DFT results

According to r2SCAN+SOC, LaGeSn (I4̄m2) has a DOS within ~0.2 eV of E_F of 0.406 states/eV per atom. At the GGA-PBEsol level, titanium aluminide (P6̄m2) (ε_biax = +1% in the (0001) plane) shows a DOS within ~0.2 eV of E_F of 1.302 states/eV per atom, a mean carrier speed at the Fermi energy of 2.927 10⁵ m/s and a mean biaxial stress (tension positive) of 1.926 GPa. At the PW91 level, fcc antimony (Fm3̄m) shows a DOS within ~0.2 eV of E_F of 0.696 states/eV per atom and a mean carrier speed at the Fermi energy of 13.91 10⁵ m/s. According to DFT-LDA, Ag₂NbBaSb₄ (P4mm) has a DOS within ~0.2 eV of E_F of 0.382 states/eV per atom. At the rev-vdW-DF2 level, ordered Mg₀.₂₅Cd₀.₂₅Zn₀.₅O (P4mm) shows a DOS within ~0.2 eV of E_F of 0.073 states/eV per atom. According to GGA-PBEsol, ordered Ni₂Hf₀.₅Zr₀.₅Si₂ (Cmmm) (-1% uniaxial deformation along [010]) has a DOS within ~0.2 eV of E_F of 0.510 states/eV per atom, a strain energy E_s of 0.696 meV/atom and a uniaxial stress (tension positive) of -1.707 GPa. At the rev-vdW-DF2 level, Mo₂Nb₂CO₃ (P3m1) shows a DOS within ~0.2 eV of E_F of 0.587 states/eV per atom. According to r2SCAN+D4, body-centered cubic sodium has a DOS within ~0.2 eV of E_F of 0.451 states/eV per atom and a mean carrier speed at the Fermi energy of 11.06 10⁵ m/s. According to GGA-PBE, SnAl4 (R-3m) has a DOS within ~0.2 eV of E_F of 0.440 states/eV per atom. At the r²SCAN level, WVO₅ (I4mm) (fixed SnWO₅ cell) shows a DOS within ~0.2 eV of E_F of 0.323 states/eV per atom, a spin polarization near E_F of 99.93 % and a largest atomic spin magnetic moment of 1.035 μB. According to revPBE, Pb₂AuNiMn₂ (R3m) has a DOS within ~0.2 eV of E_F of 0.480 states/eV per atom, a spin polarization near E_F of -3.92 % and a largest atomic spin magnetic moment of 3.886 μB. According to r2SCAN+rVV10, LiNbSe3 (P4mm) (remark: doubtful) has a DOS within ~0.2 eV of E_F of 0.117 states/eV per atom. According to revPBE, PtIrSi₂ (P2₁/m) (ε_biax = -3.6% in the (001) plane) has a DOS within ~0.2 eV of E_F of 0.133 states/eV per atom. According to DFT-LDA, Cu₂Au (P3̄m1) (-3% axial strain along [0001] at fixed cross-section) has a DOS within ~0.2 eV of E_F of 0.279 states/eV per atom, a mean carrier speed at the Fermi energy of 10.69 10⁵ m/s and a uniaxial stress (tension positive) of -9.449 GPa. According to GGA-PBEsol, NbHfN₂ (P4/mmm) has a DOS within ~0.2 eV of E_F of 0.423 states/eV per atom and a mean carrier speed at the Fermi energy of 8.668 10⁵ m/s. According to PBE+D3(BJ), SnCuO₂ (P4mm) has a DOS within ~0.2 eV of E_F of 0.461 states/eV per atom and a mean carrier speed at the Fermi energy of 3.225 10⁵ m/s. At the GGA-PBEsol level, CoPdNi2Ge4 (Pm) (+0.75% uniaxial strain along [100]) shows a DOS within ~0.2 eV of E_F of 0.311 states/eV per atom, a strain energy E_s of 0.185 meV/atom and a uniaxial stress (tension positive) of 0.731 GPa. At the SCAN level, SrAg₄PBi (R3m) shows a DOS within ~0.2 eV of E_F of 0.177 states/eV per atom. At the GGA-PBEsol level, BiLa₂MgO₆ (R3̄) shows a DOS within ~0.2 eV of E_F of 0.442 states/eV per atom. According to GGA-PBEsol, MnCr₂B₂ (P4/mbm) (fixed W₂MnB₂ cell) has a DOS within ~0.2 eV of E_F of 0.674 states/eV per atom, a spin polarization near E_F of 11.54 % and a largest atomic spin magnetic moment of 2.412 μB. According to PW91, GaInNAs (P3m1) has a DOS within ~0.2 eV of E_F of 0.123 states/eV per atom. At the PBE+D3(BJ) level, WReS3Te (P3m1) shows a DOS within ~0.2 eV of E_F of 0.446 states/eV per atom, a spin polarization near E_F of 5.42 % and a largest atomic spin magnetic moment of 0.231 μB. At the DFT-LDA level, MgTl₃ (P6₃/mmc) (remark: doubtful) shows a DOS within ~0.2 eV of E_F of 0.445 states/eV per atom. According to GGA-PBE, Na₆CSe (P6̄m2) has a DOS within ~0.2 eV of E_F of 0.228 states/eV per atom. According to revPBE, PdCoGe₂ (P2₁) (fixed RuPdGe₂ cell) has a DOS within ~0.2 eV of E_F of 0.519 states/eV per atom. According to GGA-PBE, NbTi₂N₃ (P3̄m1) ((0001) in-plane biaxial strain of +2.4%, no out-of-plane cell relaxation) has a DOS within ~0.2 eV of E_F of 0.462 states/eV per atom. At the GGA-PBE level, CoFeB (Ima2) shows a DOS within ~0.2 eV of E_F of 0.704 states/eV per atom, a spin polarization near E_F of -21.28 % and a largest atomic spin magnetic moment of 1.978 μB. At the GGA-PBE level, TiScH₄ (R3̄m) shows a DOS within ~0.2 eV of E_F of 0.345 states/eV per atom. At the r²SCAN level, CoCu₃ (Fm3̄m) (fixed Cu₃Al cell) shows a DOS within ~0.2 eV of E_F of 0.431 states/eV per atom, a mean carrier speed at the Fermi energy of 7.744 10⁵ m/s, a spin polarization near E_F of -31.47 % and a largest atomic spin magnetic moment of 1.962 μB. At the BLYP level, W (Im-3m) shows a DOS within ~0.2 eV of E_F of 0.476 states/eV per atom, a mean carrier speed at the Fermi energy of 8.424 10⁵ m/s, a direction-averaged Drude plasma frequency of 8.102 eV and a bulk resistivity × MFP, directional mean of 7.475 10⁻¹⁶ Ω m². In experiments on W (Im-3m), the plasma energy is 6.4 eV. In experiments on W (Im-3m), the product of resistivity and mean free path is 10.1 10⁻¹⁶ Ω m² (film, by Fuchs' model, Fuchs-Sondheimer fit of resistivity against thickness). At the GGA-PBE level, RePtS₄ (P2/m) shows a DOS within ~0.2 eV of E_F of 0.546 states/eV per atom. At the PBE+rVV10L level, MoTaSe₃Te (P3m1) shows a DOS within ~0.2 eV of E_F of 0.459 states/eV per atom.